Task: estimate the HISS+SOC result for tetragonal Ba₂Se₃ in No. 109.
Answer: theoretical direct band gap 1.962 eV

Q: What does HSE give for Al substituting for Co in Ta2Co in I4/mcm (1 in 8) (remark: doubtful: the average over energy may be far from the value at the Fermi level itself, and can even change the other way)?
A: The near-Fermi-level density of states (DOS, window half-width ≈ 0.4 eV) is 0.667 states/eV per atom.

Task: estimate the r²SCAN result for a thin (110)-oriented layer of FeSi (~14 Å thick, outermost Fe replaced by Ru).
Answer: near-Fermi-level density of states (DOS, window half-width ≈ 0.2 eV) 0.213 states/eV per atom

Task: estimate the LDA result for a Bi-for-Pd substitution in B2 PdAl in No. 221 (1 out of 16) (remark: doubtful: it includes the strain energy of another functional's geometry).
Answer: ΔE_sub 4.23 eV

Q: What does GGA-PBEsol give for a neutral Ti-on-V antisite in Ti2VB2 in P4/mbm (30-atom cell, from the pure elements)?
A: The formation energy is 0.30 eV.

Task: estimate the r²SCAN result for a neutral vacant vanadium site (next to 6 S) in trigonal W₂V₂S₇Se in No. 156 (36-atom cell, μ_i = μ_i(pure element)) (remark: doubtful: it includes the strain energy of another functional's geometry).
Answer: formation energy 5.73 eV

Task: estimate the rMS-RPBEl result for a (100) slab of orthorhombic HfNb₂B₄ in No. 71 (film thickness 7.9 Å).
Answer: electron work function 3.78 eV

Task: estimate the GGA-PBEsol result for a neutral vacant Sr site in tetragonal Sr₂MgZn₄Si₃ in No. 115 (periodic cell with 30 atoms).
Answer: near-Fermi-level density of states (DOS, window half-width ≈ 0.4 eV) 0.298 states/eV per atom

Q: What does TM give for a neutral vacant La site (site 2 of 5) in tetragonal La₁₄InSn in No. 123 (32-atom cell, μ_i = μ_i(pure element)) (remark: doubtful: it includes the strain energy of another functional's geometry)?
A: The formation energy is 1.72 eV.

Q: What does HSE03 give for a neutral Ge-on-Rh antisite (5-fold site) in Rh5Ge7 in I4mm (36-atom cell)?
A: The near-Fermi-level density of states (DOS, window half-width ≈ 0.4 eV) is 0.298 states/eV per atom.

Q: What does GGA-PBEsol give for neutral P on the S site in a sheet of YZnPS (periodic cell with 32 atoms) (remark: doubtful)?
A: The electron work function is 6.36 eV.

Q: What does r²SCAN give for Pb6SSe3Te2 in Pmm2?
A: The cell length a is 4.419 Å, the b is 6.294 Å and the unit cell dimension c is 13.30 Å.

Task: estimate the GGA-PBEsol result for the (110) surface of Sr5Ca in P4/mmm (13.1 Å film).
Answer: near-Fermi-level density of states (DOS, window half-width ≈ 0.2 eV) 1.219 states/eV per atom

Q: What does r²SCAN give for a Ta-for-Ti substitution in cubic TiNi₂Sn in No. 225 (1 out of 8)?
A: The ΔE_sub is 0.90 eV.

Task: estimate the SOGGA11 result for tetragonal MnFePt₂Ni₁₂ in No. 123 (remark: doubtful: the average over energy may be far from the value at the Fermi level itself, and can even change the other way).
Answer: spin polarization near the Fermi level -28.60 %

Q: What does GGA-PBEsol give for a Ni-for-Pt substitution (next to 2 Ag and 10 Pt) in hexagonal Pt₁₃Ag₃ in No. 187 (1 out of 26)?
A: The near-Fermi-level density of states (DOS, window half-width ≈ 0.4 eV) is 1.119 states/eV per atom, the spin polarization near the Fermi level is -4.08 % and the maximum local spin moment is 0.655 Bohr magnetons.

Task: estimate the HSE result for the (100) surface of TlHfS2Cl in P21/m (16.0 Å film).
Answer: theoretical direct band gap 2.508 eV

Task: estimate the N12 result for a neutral F interstitial defect in monoclinic GaB₂As₂Sb in No. 8 (30-atom cell, μ_i = μ_i(pure element)) (remark: doubtful: it includes the strain energy of another functional's geometry).
Answer: formation energy -2.39 eV

Q: What does LDA give for a (10-10) slab of hexagonal YNi₂Ge in No. 194 (film thickness 3.5 Å)?
A: The near-Fermi-level density of states (DOS, window half-width ≈ 0.2 eV) is 0.975 states/eV per atom.

Q: What does r²SCAN give for a Sn-for-vanadium substitution (site 6 of 6) in trigonal MgV₂O₄ in No. 156 (1 out of 12)?
A: The ΔE_sub is 3.36 eV.

Task: estimate the HSE result for a (100) slab of tetragonal ScRh₂Si in No. 139 (film thickness 4.1 Å) (remark: doubtful: it includes the strain energy of another functional's geometry).
Answer: surface energy σ 1.53 J/m²

Q: What does r²SCAN give for a (110) slab of orthorhombic WSnS₃Te in No. 44 (film thickness 10.5 Å)?
A: The electron work function is 5.19 eV.

Q: What does PET-OMat-S (machine-learned potential) give for AlSnS2 in I4/mcm?
A: The modulus of rigidity (Hill average) is 13.85 GPa, the VRH Young's modulus is 37.18 GPa, the elastic constant C11 is 57.39 GPa, the elastic constant C12 is 37.68 GPa, the elastic constant C13 is 14.00 GPa and the elastic constant C33 is 109.0 GPa.

Q: What does LDA give for a neutral Ni-on-Ti antisite in Ti6Ni7Al16 in Fm-3m (29-atom cell, from the pure elements) (remark: doubtful: it includes the strain energy of another functional's geometry)?
A: The formation energy is 0.65 eV.

Q: What does HSE give for a (100) slab of orthorhombic GaB₂P₃ in No. 44 (film thickness 5.1 Å)?
A: The ionization potential (IP) is 6.09 eV.

Task: estimate the PET-OMat-S (machine-learned potential) result for orthorhombic Fe₄GaAl₃ in No. 47.
Answer: compression modulus 165 GPa

Task: estimate the HSE result for a thin (11-20)-oriented layer of BaCdOS (film thickness ~8 Å, plane indexed on the ordered lattice, Sr replacing the outermost Ba atoms).
Answer: theoretical direct band gap 3.228 eV

Q: What does GGA-PBEsol give for orthorhombic SrZnO₂ in No. 62?
A: The theoretical direct band gap is 2.212 eV.
Measurements on SrZnO2 (Pnma) find a band gap of 3.95 eV (nanostructure, optical absorption edge).

Task: estimate the LDA result for the (110) surface of Ta4Rh in I4/m (15.1 Å film) (remark: doubtful: it includes the strain energy of another functional's geometry).
Answer: surface energy σ 3.67 J/m²

Q: What does EV93 give for a Ti-for-Ga substitution in 2H-GaAs (1 out of 24)?
A: The cell spin magnetic moment is 0.997 Bohr magnetons and the maximum local spin moment is 0.796 Bohr magnetons.

Q: What does r²SCAN give for hexagonal La₃AgSiSe₇ in No. 173?
A: The cell length a is 10.90 Å and the unit cell dimension c is 6.100 Å.
Experiment gives it a = 10.576, c = 5.987 Å (diffraction).

Q: What does r²SCAN give for a Gd-for-Hf substitution in tetragonal HfO₂ (1 out of 8)?
A: The theoretical largest eigenvalue gap in the neighborhood of the Fermi level is 4.831 eV and the theoretical HOMO-LUMO energy gap ΔE_HL is 0.000 eV.
Experiment gives undoped HfO2 (amorphous) a band gap of 5.7 eV (electron energy loss spectroscopy).